DFT (PBE) run on Fe2VB [Fm-3m, No. 225] finished: E_form = -0.2 eV/atom
r2SCAN+rVV10 run on PdIF [Pc] finished: E_form = -0.8 eV/atom
DFT (PBE) run on B2 GaRu [Pm-3m, No. 221] finished: E_form = -0.3 eV/atom; vs measured: formation enthalpy -0.3669 eV/atom (powder, high-temperature direct synthesis calorimetry)
r2SCAN meta-GGA run on Ti3Mo2As4 [Cm] finished: E_form = -0.7 eV/atom
r2SCAN meta-GGA run on Fe3Th3Sb4 [I-43d, No. 220] finished: E_form = -0.5 eV/atom
r2SCAN+rVV10 run on AlTlSi2Te5 [P1, No. 1] finished: E_form = -0.2 eV/atom
r2SCAN meta-GGA run on Al7Zn8Mo3V2 [I4/mmm, No. 139] finished: E_form = -0.2 eV/atom
r2SCAN+rVV10 run on ThCCl [P-3m1, No. 164] finished: E_form = -1.2 eV/atom
r2SCAN meta-GGA run on SrFeO2F [Imma] finished: E_form = -2.6 eV/atom
r2SCAN+rVV10 run on CuZn2GaTe4 [I-4] finished: E_form = -0.4 eV/atom
HSE06 hybrid DFT run on beta-TiAl2O5 finished: E_form = -3.2 eV/atom; vs measured: formation enthalpy -629.9 kcal/mol (298 K)
r2SCAN meta-GGA run on RbLi2YF6 [P2/c] finished: E_form = -3.6 eV/atom
r2SCAN+U run on NbTlF6 [R-3, No. 148], non-spin-polarized finished: E_form = -3.1 eV/atom
r2SCAN meta-GGA run on LiNbO3 [Ima2] finished: E_form = -2.7 eV/atom; vs measured: LiNbO3 (hexagonal, R3c): formation enthalpy -1365.2 kJ/mol (298 K)
HSE06 hybrid DFT run on ordered BaI1.5Br0.5 [C2/m, No. 12] finished: E_form = -2.1 eV/atom
r2SCAN meta-GGA run on PtCuZn [I4mm] finished: E_form = -0.3 eV/atom
r2SCAN meta-GGA run on Lu3Cu3Ga8 [Immm] finished: E_form = -0.5 eV/atom
r2SCAN meta-GGA run on Pt2Rh3Ge3 [Pbam, No. 55] finished: E_form = -0.4 eV/atom
r2SCAN+rVV10 run on Al4CuP3S2 [I-4m2, No. 119] finished: E_form = -0.8 eV/atom
r2SCAN+rVV10 run on PdTl2Cl6 [Fm-3m, No. 225] finished: E_form = -1.0 eV/atom
DFT (PBE) run on CrMnO4 [Cmmm, No. 65] finished: E_form = -1.8 eV/atom
r2SCAN+U run on MnLaO3 [C2/c, No. 15] finished: E_form = -3.0 eV/atom; vs measured: MnLaO3 (Pnma): formation enthalpy -1425 kJ/mol (298.15 K, experimental standard enthalpy)
r2SCAN+U run on CaNiSe2O6 [P21/c, No. 14] finished: E_form = -1.6 eV/atom
DFT (PBE) run on InYBa2Se5 [Cmc21, No. 36] finished: E_form = -1.7 eV/atom